Calculations on VNb (#11) with vdW-DF yield a density of states within about 0.2 eV of the Fermi level of 1.738 states/eV per atom, a mean Fermi velocity of 2.949 10⁵ m/s, a shear modulus (Hill average) of 24.03 GPa, a Young's modulus (Hill average) of 68.69 GPa, a Poisson's ratio (Hill average) of 0.430 and a longitudinal speed of sound in a polycrystal of 5.177 km/s. Measurements on VNb (alloy, Im-3m) find a shear modulus of 39.7 GPa (Hill average of constants from in-situ neutron diffraction), a Young's modulus of 109.7 GPa (Hill average of constants from in-situ neutron diffraction) and a Poisson's ratio of 0.381 (Hill average of constants from in-situ neutron diffraction).

Calculations on MgZnO2 (P3m1) (+2.4% biaxial strain in the (0001) plane) with PBE+D3(BJ) yield a volume of 12.2 Å³/atom.

With PET-OMAD-S (machine-learned potential), we obtain for In5AlP2Sb4 (#156) (remark: without LO-TO splitting) a highest zone-center phonon frequency of 412 cm-1.

With r2SCAN, we obtain for ReMnPt4Ga2 (#166) (under 1.5 GPa) (remark: doubtful: the cell may not be fully relaxed) a net magnetic moment of 0.79 μB/atom.

With HSEsol, we obtain for Sc3InAl2N6 (#156) (under 6 GPa) a computed band gap of 1.54 eV.

Calculations on ZnSiN2 (R3m) (-1.2% biaxial strain in the (0001) plane) with LDA yield a computed smallest direct gap of 1.132 eV.

Calculations on W4Ni3 (#42) with PET-OMat-S (machine-learned potential) yield a bulk modulus of 242 GPa.

Calculations on Hg5Se4Te (#119) (+2% uniaxial deformation along [001], cell otherwise fixed) with MACE-MPA-0 (machine-learned potential) yield an energy relative to the unstrained cell of 1.863 meV/atom and a uniaxial stress, positive in tension of 0.929 GPa.

With r2SCAN, we obtain for rock-salt calcium monosulfide (under 0.5 GPa) a melting point of 2809 K. Measurements on CaS (cubic, Fm-3m) at ambient pressure find a melting point of 2524 °C.

Calculations on Ti3HfCN3 (#38) ((100) biaxial strain, ε = +0.75%) with WC yield a density of states within about 0.2 eV of the Fermi level of 0.377 states/eV per atom.

With revTPSS, we obtain for TaNbAsP (#25) ((001) in-plane biaxial strain of +1.5%, no out-of-plane cell relaxation) (remark: doubtful) a density of states within about 0.2 eV of the Fermi level of 0.104 states/eV per atom.

Calculations on CdHgSeTe (#156) ((0001) in-plane biaxial strain of -3%, no out-of-plane cell relaxation) with PBE yield an energy relative to the unstrained cell of 18.03 meV/atom and a mean in-plane stress, positive in tension of -2.970 GPa.

Calculations on GaAlSb2 (#156) with PBEsol (remark: without LO-TO splitting) yield a highest zone-center phonon frequency of 315 cm-1.

Calculations on B2 cobalt monosilicide ((111) biaxial strain, ε = +1.2%) with PET-OMat-S (machine-learned potential) (remark: without LO-TO splitting) yield a highest zone-center phonon frequency of 288 cm-1. When unstrained CoSi (B20 cubic, P213) is measured, the highest zone-centre phonon is 423.4 cm⁻¹ (single crystal, 40 K, inelastic neutron scattering).

Calculations on BiSbSeTe2 (#12) (C2/m-type order, 67% pairs of dissimilar atoms) with revPBE (remark: doubtful: it includes the strain energy of another functional's geometry) yield a formation energy of -0.20 eV/atom.

With SevenNet-l3i5 (machine-learned potential), we obtain for Ag4OI2 (#139) (fixed Na4OI2 cell) a lowest optical phonon at the zone centre (negative if imaginary) of -39.54 cm⁻¹.